DFT results

PBE+U run on LiO8V3 (space group P21/m) finished: volume = 12 Å3/atom [experiment: volume 11.48 Å³/atom (diffraction)]
MS2 run on O13V6 (space group C2/m) finished: volume = 11 Å3/atom [experiment: volume 11.49 Å³/atom (diffraction)]
vdW-DF-cx run on huntite-type Al3B4O12Y finished: volume = 9 Å3/atom [experiment: volume 9.03 Å³/atom (diffraction)]
rVV10 run on spinel Co3S4 finished: volume = 15 Å3/atom [experiment: volume 14.84 Å³/atom (diffraction)]
LAK run on diamond-cubic Ge finished: volume = 24 Å3/atom [experiment: volume 22.63 Å³/atom (diffraction)]
revPBE run on rock salt EuO finished: volume = 17 Å3/atom [experiment: volume 17.01 Å³/atom (diffraction)]
optB88-vdW run on zero-dimensional perovskite Br6Cs4Pb (space group R-3c) finished: volume = 42 Å3/atom [experiment: volume 42.84 Å³/atom (diffraction)]
B3LYP run on sulvanite Cu3VS4 (space group P-43m) finished: volume = 22 Å3/atom [experiment: volume 19.59 Å³/atom (diffraction)]
rev-vdW-DF2 run on zircon-type LuO4P finished: volume = 12 Å3/atom [experiment: volume 11.40 Å³/atom (diffraction)]
HSE06 hybrid DFT run on O6RbTe2Y (space group Pnma) finished: volume = 19 Å3/atom [experiment: volume 17.90 Å³/atom (298 K, diffraction)]
revTPSS run on O7Re2 (space group P212121) (remark: it relaxed far from the starting structure) finished: volume = 18 Å3/atom [experiment: volume 14.38 Å³/atom (diffraction)]
MS2 run on 1T-PtS2 finished: volume = 21 Å3/atom [experiment: volume 18.26 Å³/atom (diffraction)]
AM05 run on half-Heusler LuPtBi (space group F-43m) finished: volume = 24 Å3/atom
MS2 run on Tl3AsS4 (space group Pnma) finished: volume = 28 Å3/atom [experiment: volume 27.39 Å³/atom (diffraction)]
PBE+D3 run on KNb3O8 (space group Cmcm) finished: volume = 15 Å3/atom [experiment: volume 14.91 Å³/atom (diffraction)]
HSE06 hybrid DFT run on Na2S6Sn2Zn (space group Fdd2) finished: volume = 26 Å3/atom [experiment: volume 25.28 Å³/atom (293 K, diffraction)]
LAK run on C40 Si2V (space group P6422) finished: volume = 13 Å3/atom [experiment: volume 12.82 Å³/atom (diffraction)]
rev-vdW-DF2 run on Bi2I4O13 (space group P212121) finished: volume = 16 Å3/atom [experiment: volume 15.62 Å³/atom (163 K, diffraction)]
BEEF-vdW run on wolframite-type MgO4W (space group P2/c) finished: volume = 11 Å3/atom [experiment: volume 10.98 Å³/atom (diffraction)]
BEEF-vdW run on CeIn3 (space group Pm-3m) finished: volume = 27 Å3/atom [experiment: volume 25.80 Å³/atom (diffraction)]
PBE+D3 run on YbAs (space group Fm-3m) finished: volume = 23 Å3/atom [experiment: volume 23.12 Å³/atom (diffraction)]
AM05 run on HKO (space group P21/c) finished: volume = 14 Å3/atom [experiment: volume 14.04 Å³/atom (diffraction)]
DFT-LDA run on L12 Pt3Sc (space group Pm-3m) finished: volume = 15 Å3/atom [experiment: volume 15.45 Å³/atom (diffraction)]
PBE+D3 run on GdS3Sc (space group Pnma) finished: volume = 21 Å3/atom [experiment: volume 21.24 Å³/atom (diffraction)]